Calculated properties

GeSi2N4 (space group Pm), -1% biaxial strain in the (001) plane / PBE / average in-plane stress (σxx + σyy)/2 (tensile > 0) -4.275 GPa
6H-SiC (space group P63mc), +1% biaxial strain in the (0001) plane / PET-OMat-S+D3(BJ) (machine-learned potential) / E(ε) − E(0) 3.761 meV atom⁻¹ / average in-plane stress (σxx + σyy)/2 (tensile > 0) 5.746 GPa
MgZnBr4, nanosheet / LDA / E_vac − E_CBM 3.7 eV
hexagonal WO3 (space group P6/mmm), at 3 GPa / PBEsol / calculated direct gap Eg,dir 1.372 eV; vs measured: WO3 (P21/c) at ambient pressure: smallest direct gap = 3.5 eV (direct optical gap, photoelectrochemical)
fluorite-type SiO2 (space group Fm-3m, no. 225) / PBEsol / volume per atom 8 Å^3/atom; vs measured: SiO2 (P3121): volume = 12.58 Å³/atom (diffraction)
TaTi3Si2Ge2 (space group Pmmm) / rSCAN (remark: doubtful: it includes the strain energy of another functional's geometry) / formation energy per atom -0.4 eV per atom
GeSi7C8 (space group Cm, no. 8) / r²SCAN / mass density 3.606 g/cm^3 / average nearest-neighbour interatomic distance 1.887 Å / lattice parameter a 20.97 Å / b-axis lattice constant 3.096 Å / c-axis length 5.361 Å / angle between the a and c axes of the conventional cell 104.8 degrees
HfTiNbVN4 (space group P2/m, no. 10) / PET-OMat-S (machine-learned potential) / volume per atom 10 Å^3/atom
MoTe2, nanosheet, -1% uniaxial strain in its plane, at right angles to a shortest lattice vector / PBE / in-plane strain perpendicular to the loading direction 0.405 %
K2MoCl6 (space group Fm-3m, no. 225) / revPBE / density of electronic states g(E) within roughly 0.2 eV on either side of the Fermi level 0.564 states/eV per atom / degree of spin polarisation around EF 100 % / maximum site-projected spin moment 1.655 μB
Ru2NiGe2Si (space group P3m1, no. 156), at 6 GPa / PBE / density of electronic states g(E) within roughly 0.2 eV on either side of the Fermi level 0.955 states/eV per atom
Ba2YInSe5 (space group Cmc2_1, no. 36), +1% biaxial strain in the (001) plane, other dimensions held / PBEsol / hole effective mass (harmonic mean over directions) 0.458 m₀ / E(ε) − E(0) 1.510 meV atom⁻¹ / average in-plane stress (σxx + σyy)/2 (tensile > 0) 0.873 GPa